Calculated properties

Task: estimate the HSE result for Ba2SnTiO6 (P4/mmm) (at 8 GPa).
Answer: calculated minimum vertical band gap 4.418 eV

Task: estimate the r²SCAN result for MgCd2CuS4 (P3m1).
Answer: crystal density 4.046 g/cm^3, mean nearest-neighbour distance 2.426 Å, lattice constant a 4.007 Å, length of lattice vector c 13.02 Å and mean distance d_avg of the 4 nearest atoms from the Cu site 2.353 Å

Task: estimate the PET-OMAD-S+D3(BJ) (machine-learned potential) result for ordered Si2.5Ge0.5C2 (I-4) (-1% biaxial strain in the (001) plane) (remark: without LO-TO splitting).
Answer: maximum zone-center phonon frequency (no LO-TO splitting) 801 cm^-1

Task: estimate the HSE06@PBE result for AsI3 (arsenic triiodide) (P63) (on the lattice of PI3).
Answer: calculated minimum vertical band gap 2.743 eV

Q: What does r²SCAN+rVV10 give for CrVS2Se2 (P3m1)?
A: The E_form is -0.76 eV per atom.

Task: estimate the MACE-MPA-0 (machine-learned potential) result for Ru2RhAl (P2/m) (at 5 GPa).
Answer: volume per atom 13.8 Å^3/atom

Task: estimate the TPSS result for rock-salt yttrium arsenide (Fm-3m).
Answer: density of states within about 0.2 eV of the Fermi energy 0.107 states/eV per atom

Q: What does MEAM (force field) give for wurtzite AlN (P63mc) (-0.8% biaxial strain in the (10-10) plane)?
A: The E_strained − E_unstrained is 1.250 meV atom⁻¹ and the ⟨σ_∥⟩ (tension positive) is -2.397 GPa.

Q: What does MACE-MPA-0 (machine-learned potential) give for HgSiNBi (P3m1)?
A: The bulk modulus B_0 is 50 GPa.

Task: estimate the r²SCAN result for AlH2F (P4/mmm).
Answer: crystal density 1.947 g/cm^3, mean nearest-neighbour distance 1.713 Å, lattice constant a 3.357 Å, length of lattice vector c 3.631 Å and mean distance d_avg of the 4 nearest atoms from the Al site 1.679 Å

Q: What does GGA-PBE give for GeTiO4 (F-43m) (-4.5% biaxial strain in the (001) plane) (remark: doubtful)?
A: The lowest zone-centre optic mode frequency (negative when imaginary) is -110.6 cm^-1.

Task: estimate the vdW-DF-cx result for Pd2SiGe (P21) (-3% uniaxial strain along [010]).
Answer: calculated E_gap 0.00 eV

Q: What does EAM (force field) give for Fe4Co3Ni (P4/mmm)?
A: The bulk modulus B_0 is 172 GPa.

Q: What does revTPSS give for a nanosheet of ScSbSeTe2 (+2.4% biaxial strain in its plane) (remark: doubtful)?
A: The ionization potential is 5.90 eV.

Q: What does PET-OMat-S (machine-learned potential) give for MgAl (R-3m)?
A: The volume per atom is 19.4 Å^3/atom.

Q: What does GGA-PBEsol give for KCaCO3F (P-6m2)?
A: The electron band mass is 0.60 mₑ.

When InP (F-43m) is measured, the formation enthalpy is -88.7 kJ/mol (298 K).
Task: estimate the GGA-PBEsol result for wurtzite InP (P63mc).
Answer: E_form -0.22 eV per atom

When Ba2CoWO6 (Fm-3m) is measured, the ordered moment is 2 μB (cubic double perovskite, rock-salt ordered, powder, for Co, 2 K, neutron diffraction).
Q: What does GGA-PBE give for Ba2CoWO6 (Fm-3m)?
A: The density of states within about 0.2 eV of the Fermi energy is 0.463 states/eV per atom, the spin polarization near the Fermi level is -99.99 % and the maximum atom-resolved spin moment is 2.567 μB.

Q: What does GGA-PBEsol give for IrNiCu2 (Cm)?
A: The E_form is 0.10 eV per atom.

Q: What does LDA give for SnReS4 (P2/m) (remark: doubtful: it includes the strain energy of another functional's geometry)?
A: The E_form is -0.44 eV per atom.

When CrFe2Al (Fm-3m) is measured, the saturation moment per atom is 0.417 μB (L2_1).
Task: estimate the GGA-PBEsol result for L21 CrFe2Al.
Answer: magnetic moment per atom 0.24 Bohr magnetons per atom

Task: estimate the GGA-PBEsol result for GaAlAs2 (Pmc21).
Answer: electron band mass 0.09 mₑ

Task: estimate the SevenNet-l3i5 (machine-learned potential) result for ordered In0.5Ga0.5As0.75Sb0.25 (R3m).
Answer: G_VRH 19.89 GPa, isotropic Young's modulus in the Voigt–Reuss–Hill (VRH) scheme 52.25 GPa, single-crystal elastic constant C11 72.93 GPa, single-crystal elastic constant C12 31.49 GPa, single-crystal elastic constant C13 31.49 GPa and single-crystal elastic constant C33 87.14 GPa

Task: estimate the GGA-PBEsol result for WVSi4 (P4/mmm).
Answer: density of states within about 0.2 eV of the Fermi energy 0.311 states/eV per atom, ħω_p (directional average) 3.515 eV, intraband plasma energy for polarisation parallel to the basal plane 3.908 eV, Drude ħω_p (c-axis component) 2.555 eV, ⟨ρλ⟩ (orientational average) 19.07 10⁻¹⁶ Ω m² and in-plane ρ_0 × λ (⊥ c) 15.91 10⁻¹⁶ Ω m²

Q: What does optB86b-vdW give for ordered W0.5Mo0.5SSe (P-6m2)?
A: The volume per atom is 19.2 Å^3/atom.

Q: What does PET-MAD-S 1.6 (machine-learned potential) give for Na2YAuI6 (Fm-3m)?
A: The volume per atom is 42.3 Å^3/atom.

Q: What does r²SCAN give for Ta4WC5 (R-3m) (+0.75% biaxial strain in the (0001) plane)?
A: The volume per atom is 11.1 Å^3/atom.

When LiZnPS4 (I-4) is measured, the volume is 20.96 Å³/atom (diffraction).
Task: estimate the GGA-PBEsol result for LiZnPS4 (lithium zinc thiophosphate) (I-4).
Answer: volume per atom 20.8 Å^3/atom

Q: What does MACE-MPA-0 (machine-learned potential) give for hexagonal MnNiGe (-3% uniaxial strain along [1-100])?
A: The E_strained − E_unstrained is 7.564 meV atom⁻¹ and the axial stress under uniaxial loading (tensile positive) is -6.427 GPa.

Task: estimate the GGA-PBEsol result for Ba3Ag2 (R-3).
Answer: density of states within about 0.4 eV of the Fermi energy 0.909 states/eV per atom

Task: estimate the GGA-PBE result for CoPd5Tl2B2 (P4/mbm).
Answer: maximum atom-resolved spin moment 1.920 μB

Q: What does GGA-PBE give for Ag3CdNiSe4 (P-43m)?
A: The lattice constant a is 6.112 Å, the crystal density is 5.895 g/cm^3, the mean nearest-neighbour distance is 2.566 Å, the shortest Se–neighbor distance in the first coordination shell is 2.498 Å and the longest Se bond length in the first coordination shell is 2.795 Å.